| formula | space group | system | functional | remark | result | measured |
|---|---|---|---|---|---|---|
| Ti$_{3}$Ni$_{5}$Al$_{2}$ | P4/mmm | - | SevenNet-0 (machine-learned potential) | without LO-TO splitting | highest optical phonon frequency at Γ 281 cm⁻¹ | - |
| ordered Sn$_{2.5}$Si$_{0.5}$C$_{2}$ | Cm | - | LDA | - | mean density of states in a window of roughly ±0.2 eV centred on E$_{F}$ 0.323 states/eV per atom | - |
| Hg$_{3}$PbTe$_{4}$ | Pm-3m | - | vdW-DF2 | - | V/N 35 Å3/atom | - |
| Ti$_{3}$IrN | Pm-3m | - | r2SCAN | - | mean density of states in a window of roughly ±0.2 eV centred on E$_{F}$ 0.639 states/eV per atom; isotropic shear modulus μ (Hill approximation) 99.30 GPa; VRH Young's modulus 259.8 GPa; C$_{11}$ 406.0 GPa; C$_{12}$ 136.0 GPa; C$_{44}$ 80.71 GPa | - |
| HfZrTi$_{2}$Si$_{8}$ | Pm | (100) in-plane biaxial strain of -1.6% | LAK | - | calculated bandgap energy 0.0 eV | - |
| TiGeO4 | Cmmm | - | LDA | - | V/N 10 Å3/atom | - |
| B1 YN | - | (111) in-plane biaxial strain of -1.5% | HSE06 | - | calculated minimum vertical band gap 1.424 eV; strain-induced change in total energy 8.359 meV per atom; mean in-plane stress (negative in compression) -6.280 GPa | unstrained YN (Fm-3m): smallest direct gap = 1.45 eV (powder, optical absorption edge) |
| Li$_{2}$RhGa | F-43m | (001) in-plane biaxial strain of +2.4% | r2SCAN | doubtful | strain-induced change in total energy 5.099 meV per atom | - |
| Cr5B3 | I4/mcm | -1.5% biaxial strain in the (001) plane | HSE06 | - | mean density of states in a window of roughly ±0.4 eV centred on E$_{F}$ 0.517 states/eV per atom; strain-induced change in total energy 8.842 meV per atom; mean in-plane stress (negative in compression) -10.87 GPa | - |
| Lu$_{2}$S$_{3}$ | Pnma | uniaxial [001] strain of -2% | r2SCAN | - | distance from sulfur to the furthest atom in its first coordination sphere 2.803 Å; average strain perpendicular to the loading direction 0.561 % | - |
| Hf2Ti2Hg2AlGa | Pmm2 | - | SevenNet-0 (machine-learned potential) | - | lowest zone-center optical phonon frequency (negative if imaginary) 37.90 cm⁻¹ | - |
| Mn$_{2}$Fe$_{2}$Ni$_{3}$ | R3m | - | PBEsol | - | heat of formation 0.0 eV/atom | - |
| CrNi$_{2}$Al$_{3}$ | P4/mmm | (001) in-plane biaxial strain of +2% | MACE-MPA-0 (machine-learned potential) | not the ground state | strain-induced change in total energy 2.752 meV per atom; mean in-plane stress (negative in compression) 1.841 GPa | - |
| TiPt$_{2}$Al | P4/mmm | (001) in-plane biaxial strain of -1% | SCAN | - | V/N 14 Å3/atom | - |
| CsTaCl$_{6}$ | F-43m | - | PBEsol | - | ν$_{H}$ 0.334; polycrystalline longitudinal sound velocity 1.613 km/s; transverse wave speed c$_{T}$ in a polycrystalline solid 0.805 km/s; elastic Debye temperature θ$_{D}$ 83.19 K | - |
| 2H-ScCuO2 | P63/mmc | - | HSE06 | - | calculated bandgap energy 3.7 eV | ScCuO2 (phase not stated): optical gap = 3.3 eV |
| ScPt$_{2}$Ni | I4/mmm | - | PBEsol | - | bulk modulus B$_{0}$ 198 GPa | - |
| ordered Hf$_{0.5}$Ti$_{0.5}$Br$_{3}$ | Fm-3m | - | PBEsol+SOC | not the ground state | mean density of states in a window of roughly ±0.2 eV centred on E$_{F}$ 0.610 states/eV per atom; highest spin moment of any atom 1.435 Bohr magnetons; maximum absolute site-resolved orbital moment m$_{orb}$ 0.082 Bohr magnetons | - |
| MnC18N5H16O4 | P-1 | +3% uniaxial strain along [001] | r²SCAN+rVV10 | - | calculated bandgap energy 1.4 eV | - |
| RuAgCu$_{2}$ | P2/m | - | MACE-MPA-0 (machine-learned potential) | - | V/N 14 Å3/atom | - |
| V$_{4}$W$_{4}$Sn | Imm2 | - | r2SCAN | - | V/N 15 Å3/atom | - |
| β-MgMoO4 | C2/m | -2.25% biaxial strain in the (001) plane, other dimensions held | BEEF-vdW | - | calculated minimum vertical band gap 3.867 eV | MgMoO4 (C2/m): optical gap = 4.97 eV (the energy at which the edge's Urbach tails converge, from 100 to 500 K, by optical absorption, on a single crystal) |
| Cu$_{4}$P$_{3}$S$_{4}$ | P-1 | (001) in-plane biaxial strain of -2.4% | HSE06 | - | calculated minimum vertical band gap 2.275 eV | - |
| Li$_{2}$CaAg$_{2}$As$_{2}$ | R-3m | uniaxial [0001] strain of -0.75% | PBEsol | - | V/N 18 Å3/atom | - |
| WCo$_{7}$ | I4/mmm | - | PET-OMat-S (machine-learned potential) | - | heat of formation 0.0 eV/atom | - |
| CaSn$_{2}$O$_{5}$ | C2/c | - | PBEsol | - | V/N 14 Å3/atom | - |
| CaSiCl$_{6}$ | Fm-3m | - | HSEsol+SOC | - | calculated minimum vertical band gap 3.648 eV | - |
| PuGa | I4/mmm | - | PBEsol+D3(BJ)-ATM | doubtful: it relaxed to a cell whose proportions differ from the given one's by over 8% | total magnetic moment per atom 2.5 Bohr magnetons per atom | - |
| W$_{2}$B | I4/mcm | [001]–[100] shear strain: +5.4% | HSE06 | - | mean density of states in a window of roughly ±0.2 eV centred on E$_{F}$ 0.406 states/eV per atom; strain-induced change in total energy 18.15 meV per atom; τ$_{shear}$ 9.311 GPa | - |
| Co$_{4}$RhNiAl$_{6}$ | Imm2 | +1% [001] uniaxial strain, lateral dimensions fixed | r2SCAN | doubtful | strain-induced change in total energy 1.247 meV per atom; σ (uniaxial, tension positive) 3.388 GPa | - |
| beta-KrF$_{2}$ | - | external pressure of 2 GPa | HSE06+D3 | - | volumetric change -12.07 % | - |
| CuSn$_{2}$Te$_{3}$ | Immm | uniaxial [100] strain of +2.4% | r2SCAN | - | length of lattice vector a 4.327 Å; b-axis lattice constant 6.137 Å; c-axis length 12.62 Å; ρ 6.777 g/cm³; mean nearest-neighbour distance 2.961 Å; minimum first-shell distance around Sn 3.080 Å | - |